Computed values

TiS2 (space group P-3m1) was studied in DFT (LDA), where its volume equals 17.3 Å³ per atom. As measured, it has a volume of 18.96 Å³/atom (diffraction). ZrTiSi2 (space group P21/m) was studied in DFT (PBEsol), where its volume equals 16.0 Å³ per atom. Within DFT (PBEsol), Zr6CN5 (space group C2/m) is found to have a volume of 12.0 Å³ per atom. Within DFT (LDA), MgScAlO4 (space group R3m) is found to have a volume of 10.5 Å³ per atom. Within SevenNet-l3i5 (machine-learned potential), Cd2STe (space group P3m1) is found to have a volume of 31.0 Å³ per atom. CdHgZn2Se3S (space group Pm) was studied in Stillinger-Weber (force field), where its volume equals 24.4 Å³ per atom. Cs2GeCS (space group P-6m2) was studied in DFT (PBEsol), where its volume equals 26.3 Å³ per atom. WCrO6 (space group P4cc) was studied in SevenNet-l3i5 (machine-learned potential), where its volume equals 13.8 Å³ per atom. WMoO4 (space group Cm) was studied in PBE+D3(BJ), where its volume equals 11.5 Å³ per atom. InGaAl2SeS5 (space group Pm) was studied in PET-OMat-S (machine-learned potential), where its volume equals 24.9 Å³ per atom. Within MACE-MPA-0 (machine-learned potential), Ti2N2O (space group Cmc2_1) is found to have a volume of 16.9 Å³ per atom. rhombohedral Sb2Te3 (space group R-3m) was studied in MACE-MPA-0+D3(BJ) (machine-learned potential), where its volume equals 31.5 Å³ per atom. Measurements on it find a volume of 31.24 Å³/atom (diffraction). Within DFT (PBEsol), AlRhTa2O8 (space group Imm2) is found to have a volume of 10.7 Å³ per atom. ZnTe was studied in DFT (PBE), where its volume equals 29.5 Å³ per atom. In the lab, ZnTe (F-43m) shows a volume of 28.22 Å³/atom (diffraction). B4P3N (space group P-43m) was studied in SevenNet-l3i5 (machine-learned potential), where its volume equals 10.2 Å³ per atom. Within EAM (force field), Au (space group Fm-3m) is found to have a volume of 17.0 Å³ per atom. As measured, it has a volume of 16.96 Å³/atom (diffraction).